Mn2MoO6 in P-1 / r2SCAN+U / mass density 4.72 g/cm^3 / ΔE vs. competing phases 62 meV per atom
tetragonal Pt$_{4}$Ge in P4/mmm, #123 / DFT (r2SCAN) (remark: the magnetic order is undecided) / largest atomic magnetic moment 0.24 μ_B / magnetic polarization J 0.04 T / magnitude of the spin polarisation of the Fermi-level density of states 13 % / min(E$_{non}$-FM) − E$_{FM}$ 0.0 meV per magnetic atom
tetragonal SrMn$_{4}$Al$_{2}$Ge$_{4}$ in I4/mmm, #139 / DFT (r2SCAN) / V/N 18.0 A^3/atom
orthorhombic CuTeCl in Ibca, #73 / optB86b-vdW / total magnetic moment per atom 0.00 μ_B/atom
trigonal Nb$_{4}$Mn$_{6}$ZnGa in P$\bar{3}$m1, #164 / DFT (PBEsol) / formation energy from the elements -0.15 eV per atom
hexagonal Ti$_{6}$Mn$_{9}$Ga$_{2}$Si in P6$_{3}$22, #182 / DFT (PBEsol) / mass density 6.94 g/cm^3 / ΔE vs. competing phases 1 meV per atom / density of states at the Fermi level 0.77 per eV per atom
orthorhombic RuOI$_{2}$ in Immm, #71 / r2SCAN+rVV10 / computed E$_{gap}$ 0.00 eV
monoclinic AuMoTe$_{4}$ in P2$_{1}$, #4, spin-restricted / r2SCAN+rVV10 / V/N 27.8 A^3/atom
orthorhombic KV$_{4}$O$_{10}$ in Pma2, #28 / r2SCAN+U / formation energy from the elements -2.36 eV per atom
Sr2LaO3 in P-3m1 / DFT (r2SCAN) / formation energy from the elements -2.96 eV per atom
orthorhombic CoNiB in Pnma, #62, (112) surface plane / DFT (r2SCAN) / surface energy per unit area 2.38 J/m2
tetragonal Y$_{2}$Mo$_{2}$O$_{7}$ in I4$_{1}$/a, #88, transition: Curie / HSE06 fit to orders, Monte Carlo / T$_{C}$ from J$_{ij}$ fitted to HSE06 energies of spin configurations 66 K
Fe2ZrS7 in Pmn21 / r2SCAN+rVV10 / formation energy from the elements -0.80 eV per atom
Li4Mn(O2)3 in R3c / PBE0 / total magnetic moment per atom 0.00 μ_B/atom
monoclinic BiSbSe$_{3}$ in P2$_{1}$/m, #11 / r2SCAN+rVV10 / V/N 28.2 A^3/atom
orthorhombic Y$_{2}$Si$_{3}$ in Pnma, #62 / DFT (r2SCAN) / mass density 4.08 g/cm^3 / E$_{coh}$ 5.17 eV per atom / density of states at the Fermi level 0.29 per eV per atom
orthorhombic Ba$_{2}$Sr$_{2}$BiSbTe in P2$_{1}$2$_{1}$2$_{1}$, #19 / hybrid DFT (HSE06) / computed E$_{gap}$ 1.73 eV
NbPO5 in C2221 / r2SCANh / V/N 11.0 A^3/atom [observed: NbPO5 (P4/n): volume 11.97 Å³/atom (diffraction)]
cubic BaAcMgNbO$_{6}$ in F$\bar{4}$3m, #216 / DFT (r2SCAN) / computed smallest direct gap 3.91 eV
SrZnNiO3 in Pmmn / r2SCAN+U / V/N 11.9 A^3/atom
tetragonal NiBSb$_{2}$ in P$\bar{4}$m2, #115 / r2SCAN+rVV10 (remark: the magnetic order is undecided) / total magnetic moment per atom 0.01 μ_B/atom
tetragonal Ba$_{4}$SrO$_{5}$ in I4/m, #87 / hybrid DFT (HSE06) / computed E$_{gap}$ 3.49 eV
tetragonal Ga$_{2}$C in I$\bar{4}$m2, #119 / DFT (r2SCAN) / total magnetic moment per atom 0.00 μ_B/atom
FeSi3 in Pmmm / DFT (r2SCAN) / total magnetic moment per atom 0.00 μ_B/atom
hexagonal NiIn$_{2}$GaO$_{6}$ in P$\bar{6}$m2, #187 / DFT (r2SCAN) / total magnetic moment per atom 0.00 μ_B/atom
orthorhombic Mn$_{2}$Fe$_{3}$Ge$_{3}$ in Cmcm, #63, (010) surface plane / DFT (r2SCAN) / surface energy per unit area 1.30 J/m2
hexagonal Tc$_{4}$CN in P$\bar{6}$m2, #187 / DFT (r2SCAN) / total magnetic moment per atom 0.00 μ_B/atom
orthorhombic manganese molybdate in Pnma, #62 / hybrid DFT (HSE06) / computed smallest direct gap 3.96 eV / computed E$_{g}$^SOC 3.93 eV / mass density 4.09 g/cm^3 / ΔE vs. competing phases 7 meV per atom [observed: MnMoO4 (α, C2/m): density 4.178 g/cm³ (from lattice constants)]
monoclinic Ba$_{2}$Sr$_{2}$BeO$_{5}$ in C2/m, #12 / DFT (r2SCAN) / V/N 16.4 A^3/atom
monoclinic Bi$_{2}$GeSe$_{5}$ in P2$_{1}$/m, #11 / r2SCAN+rVV10 / formation energy from the elements -0.35 eV per atom
orthorhombic Ca$_{3}$Ti$_{3}$Cu$_{4}$ in Amm2, #38 / DFT (r2SCAN) / mass density 4.00 g/cm^3 / ΔE vs. competing phases 66 meV per atom / E$_{coh}$ 3.63 eV per atom / density of states at the Fermi level 0.71 per eV per atom
CuAuCrO5 in Pnma / r2SCAN+U / mass density 5.88 g/cm^3 / ΔE vs. competing phases 30 meV per atom